Pd₃Cu₂In (P-6m2) by LDA => N(E) within ~0.2 eV of EF 0.970 states/eV per atom
NiPt₃Si₈ (Pm-3m) by r2SCAN => average volume per atom 15.3 Å3/atom
Cd₄Hg₃S₆Se (R3m), external pressure of 4 GPa by PET-MAD-S 1.6+D3(BJ) (machine-learned potential) (remark: without LO-TO splitting) => highest-frequency Γ mode without LO–TO splitting 322 cm^-1
BeCdSn₂As₄ (I-4) by PBEsol => average volume per atom 24.8 Å3/atom
alpha-CdP₂, uniaxial [010] strain of -0.5% by r2SCAN => average volume per atom 23.3 Å3/atom; vs experimental value: unstrained CdP2 (Pna21): volume = 23.07 Å³/atom (diffraction)
Ba₂HfS₂Te₂ (I4/mmm) by SevenNet-l3i5 (machine-learned potential) (remark: without LO-TO splitting) => highest-frequency Γ mode without LO–TO splitting 273 cm^-1
Ca3InO (Pm-3m), at 2 GPa by LAK => average volume per atom 22.9 Å3/atom
ScPdAuZn (F-43m) by HSE06 => calculated bandgap energy 0.00 eV
AlGa₃P₃As (Pm) by PET-OMAD-S (machine-learned potential) => G_VRH 41.22 GPa, isotropic Young's modulus in the Voigt–Reuss–Hill (VRH) scheme 104.7 GPa, ν (Hill average) 0.269, calculated Vickers hardness (empirical relation) 6.224 GPa, longitudinal wave velocity of the polycrystalline aggregate 5.691 km s⁻¹, shear sound speed (polycrystalline) 3.198 km s⁻¹
HfCoNiSi3 (R3m), -0.5% biaxial strain in the (0001) plane by PET-OMAD-S (machine-learned potential) => average volume per atom 14.2 Å3/atom
LaAu₂Al (R-3m) by r2SCAN => average volume per atom 22.7 Å3/atom
full-Heusler MnCo₂Sn by PET-OMat-S (machine-learned potential) => wavenumber of the lowest-lying optical phonon at the Brillouin zone centre (negative if imaginary) 203.4 cm^-1
PdPt₃Ge₄ (Pm) by r2SCAN => ΔEf -0.47 eV/atom
ScAgGaSn (Pmmm) by PBEsol => ΔEf -0.45 eV/atom
FePd₃ (R-3m) by PBEsol+SOC => N(E) within ~0.4 eV of EF 1.074 states/eV per atom, maximum local spin moment 3.254 Bohr magnetons, magnitude of the largest atomic orbital magnetic moment 0.076 Bohr magnetons; vs experimental value: FePd3 (Cu3Au type, Pm-3m): ordered moment = 2.73 μB (for Fe, 300 K, neutron diffraction and magnetization)
La₂PtTe (R-3m) by optB88-vdW => wavenumber of the lowest-lying optical phonon at the Brillouin zone centre (negative if imaginary) 72.62 cm^-1
Y₃Zr₃SbAs₅ (Cm) by PET-MAD-S 1.6 (machine-learned potential) => ΔEf -1.46 eV/atom
L10 VIr (P4/mmm), +1% biaxial strain in the (100) plane by MACE-MPA-0 (machine-learned potential) => elastic strain energy 4.468 meV/atom, half-trace of the in-plane stress tensor (compression negative) 5.058 GPa
W5S6Se4 (Cm) by GFN1-xTB (tight binding) (remark: doubtful: it relaxed to a cell whose proportions differ from the given one's by over 8%) => hole conductivity effective mass (directional harmonic mean) 0.637 m₀
Ba₂LaRuO₆ (R-3), uniaxial [11-20] strain of -2% by r2SCAN (remark: not the ground state) => wavenumber of the lowest-lying optical phonon at the Brillouin zone centre (negative if imaginary) 54.65 cm^-1
CsSrTlCl₆ (P312) by PBEsol (remark: without LO-TO splitting) => highest-frequency Γ mode without LO–TO splitting 236 cm^-1
Sc₃SbS₃ (Cm) by HSE06 (remark: doubtful) => hole conductivity effective mass (directional harmonic mean) 1.015 m₀
Ag₂CdSiSeTe₃ (Cm) by r2SCAN => average volume per atom 30.0 Å3/atom
Cd₃Sc₃Sb₃SeS₂ (Cm) by r2SCAN => ΔEf -0.77 eV/atom
EuGe2-type BaSi₂ by PBEsol => ρ(300 K) 26.7 uOhm cm
TiPtNi₂ (P4/mmm) by LDA => ΔEf -0.69 eV/atom
Mg₃N₂ (R-3c) by PBEsol (remark: doubtful) => ε(0) 13.0
ordered EuS₀.₂₅Te₀.₇₅ (C2/m) by HSE06 => average volume per atom 33.8 Å3/atom
RbGeP (R3m) by r2SCAN+rVV10 => electron effective mass m* 0.34 m₀
YIr₂Ga₂ (I4/mmm) by OFR2 => average volume per atom 17.4 Å3/atom
TaMn₂ (I4/mmm) by HSE12+SOC (remark: without LO-TO splitting) => highest-frequency Γ mode without LO–TO splitting 366 cm^-1
PtZnAg₂ (P-6m2) by r2SCAN => ΔEf -0.05 eV/atom